Within PBE0@PBE, orthorhombic sodium selenate (Fddd, orthorhombic) (on the lattice of Na2SO4) is found to have a computed lowest direct bandgap of 6.388 eV.
Within GW (G₀W₀@PBE), rhombohedral Al1 Ga1 S6 Sc2 (R3, rhombohedral) is found to have a computed lowest direct bandgap of 2.833 eV.
Within GW (G₀W₀@PBE), orthorhombic Ge1 Se1 Sn1 Te1 (Pmn2₁, orthorhombic) (+1.5% uniaxial strain along [100], other dimensions held) is found to have a computed lowest direct bandgap of 0.764 eV.
Within HSE06, tetragonal Mg4 S1 Se1 Te2 (P4̄2m, tetragonal) is found to have a computed lowest direct bandgap of 2.716 eV.
monoclinic Br1 Cl3 Li4 (C2/m, monoclinic) was studied in PBEsol, where its computed lowest direct bandgap equals 5.494 eV.
Within r2SCAN, tetragonal K3 Nb2 O9 Ta1 (P4/mmm, tetragonal) (+1.12% shear strain between [001] and [110]) is found to have a computed lowest direct bandgap of 2.625 eV.
hexagonal tungsten disulfide (P6₃/mmc, hexagonal) (+1.5% uniaxial strain along [1-100]) was studied in LDA, where its computed lowest direct bandgap equals 1.733 eV. As measured, unstrained WS2 (P63/mmc) has a smallest direct gap of 1.98 eV (300 K, A exciton transition energy, exciton binding not added).
A free-standing 2D crystal of tungsten ditelluride (-0.8% uniaxial strain in its plane, at right angles to a shortest lattice vector) was studied in RPBE, where its computed lowest direct bandgap equals 1.276 eV.
monoclinic Ga1 In2 P3 (Cm, monoclinic) (-1.5% biaxial strain in the (001) plane) was studied in PBEsol, where its computed lowest direct bandgap equals 0.881 eV.
rhombohedral barium titanate (+2% biaxial strain in the (0001) plane) was studied in GW (G₀W₀@PBEsol), where its computed lowest direct bandgap equals 4.912 eV. In experiments on unstrained BaTiO3 (tetragonal, P4mm), the smallest direct gap is 3.13 eV (single crystal, 298 K, from k^2 extrapolation, optical absorption edge).
Within PBE+SOC, diamond cubic silicon is found to have a computed lowest direct bandgap of 2.525 eV. Experiment gives it a smallest direct gap of 3.4 eV (300 K).
cubic BaZrO3 (Pm-3m) (+1.6% biaxial strain in the (110) plane) was studied in HSE06@PBE, where its computed lowest direct bandgap equals 5.052 eV. Experiment gives unstrained BaZrO3 (cubic perovskite, Pm-3m) a smallest direct gap of 4.89 eV (UV-visible transmittance).
rhombohedral In1 N5 Sc4 (R3̄m, rhombohedral) (-1.5% uniaxial strain along [11-20]) was studied in PBEsol, where its computed lowest direct bandgap equals 1.192 eV.
Cd2HgTe3 (P3m1) was studied in LDA (remark: doubtful: the gap is so narrow that the bands may be crossed or inverted), where its computed lowest direct bandgap equals 0.090 eV.
Within PBEsol, hexagonal As3 Ca5 H1 (P6₃/mcm, hexagonal) (+1% biaxial strain in the (0001) plane) is found to have a computed lowest direct bandgap of 0.391 eV.
monoclinic Al4 Ga1 In1 N6 (Cm, monoclinic) was studied in rSCAN, where its computed lowest direct bandgap equals 2.874 eV.
Within GW (G₀W₀@PBE), ScAlN2 (P4/mmm) (-1% biaxial strain in the (001) plane) is found to have a computed lowest direct bandgap of 1.706 eV.
monoclinic Cd1 Cl4 Mg1 (C2/m, monoclinic) was studied in LDA, where its computed lowest direct bandgap equals 3.768 eV.
trigonal C2 Si1 Zr1 (P3m1, trigonal) was studied in LDA, where its computed lowest direct bandgap equals 0.725 eV.
Within HSE06@PBE, AlBN2 (P3m1) (-3.6% biaxial strain in the (0001) plane, other dimensions held) is found to have a computed lowest direct bandgap of 6.648 eV.
tetragonal Ba1 O6 Sr1 Zr2 (P4/mmm, tetragonal) was studied in PBE0@PBE, where its computed lowest direct bandgap equals 6.137 eV.
hexagonal Mo1 Se2 Te2 W1 (P6̄m2, hexagonal) (+1% biaxial strain in the (0001) plane, other dimensions held) was studied in HSE06@PBE (remark: doubtful: the step to a band edge, which was taken from another method's bands, may not hold here), where its computed lowest direct bandgap equals 1.190 eV.
Within PBE, 24R-SiC (R3m) is found to have a computed lowest direct bandgap of 2.828 eV. Experiment gives SiC (3C, F-43m) a smallest direct gap of 6.0 eV (298 K).
Within PBE+D3(BJ), rhombohedral indium sulfide (R3̄m, rhombohedral) (+1.5% biaxial strain in the (0001) plane, other dimensions held) is found to have a computed lowest direct bandgap of 1.015 eV. Measurements on unstrained In2S3 (β, I41/amd) find a smallest direct gap of 2.0 eV (300 K, optical).
Within LDA, orthorhombic Ba1 Hf1 O6 Sr1 Zr1 (Pmmm, orthorhombic) (at 5 GPa) is found to have a computed lowest direct bandgap of 3.525 eV.
ZnIn2Se4 (I-4) (+2% biaxial strain in the (001) plane, other dimensions held) was studied in HSE06@PBE, where its computed lowest direct bandgap equals 1.683 eV. Experiment gives unstrained ZnIn2Se4 (thiogallate, I-4) a smallest direct gap of 1.82 eV (300 K, optical).
tetragonal lead scandium niobate (P4/mmm, tetragonal) was studied in r2SCAN+rVV10, where its computed lowest direct bandgap equals 1.759 eV. In the lab, Pb2ScNbO6 (alloy, Pm-3m) shows a band gap of 3.2 eV (optical absorption edge).
Within PBE0, tetragonal Al1 Hf2 K1 O6 (P4/mmm, tetragonal) is found to have a computed lowest direct bandgap of 2.427 eV.
Within HSE06@PBE, cubic potassium bismuthide is found to have a computed lowest direct bandgap of 0.789 eV.
A free-standing 2D crystal of Mo1 O6 W1 was studied in HSE06, where its computed lowest direct bandgap equals 3.434 eV.
Within PBEsol, HfTi3O8 (C2/m) (+3% biaxial strain in the (100) plane) is found to have a computed lowest direct bandgap of 1.985 eV.
Within HSE06@PBE, rutile MgF2 (P42/mnm) (started as Pnnm) is found to have a computed lowest direct bandgap of 9.683 eV. In experiments on it, the band gap is 12.2 eV.